Computed values

In the lab, CrOCl (Pmmn) shows a formation enthalpy of -139 kcal/mol, or -2.01 eV/atom. DFT-r2SCAN gives orthorhombic chromium(III) oxychloride (CrOCl) (Pmmn, No. 59) a formation energy of -2.02 eV atom⁻¹.
DFT-r2SCAN gives titanite-type CaSi2O5 a calculated bandgap energy of 5.85 eV.
revPBE gives δ′-LiAl3 (Pm-3m) a formation energy of -0.09 eV atom⁻¹.
As measured, Ca(OH)2 (P-3m1) has a formation enthalpy of -235.5 kcal/mol (CdI2 type, 298 K). PET-OMat (a learned potential that was trained on PBE), at its own relaxed structure and not DFT's predicts that portlandite slaked lime has a formation energy of -1.89 eV atom⁻¹.
DFT-PBE gives B2 HfCo a spin moment per Hf atom of 0.00 Bohr magnetons and a spin moment per Co atom of 0.76 Bohr magnetons.
r²SCAN+rVV10 predicts that orthorhombic EuCdGeSe4 (Ama2, No. 40) has a spin moment per Eu atom of 6.85 Bohr magnetons.
Experimentally, Ni3Al (Pm-3m) has an ordered moment of 0.075 μB (cubic Cu3Au type (L1_2), for Ni, magnetisation). revTPSS predicts that γ′-trinickel aluminide (Pm-3m, No. 221) has a spin moment per Ni atom of 0.30 Bohr magnetons.
When As (R-3m) is measured, a = 3.76, c = 10.555 Å (powder, 298 K). PBE0 gives gray As (R-3m) (remark: it relaxed far from the starting structure) an a-axis length of 3.574 Å and a c-axis lattice parameter of 16.694 Å.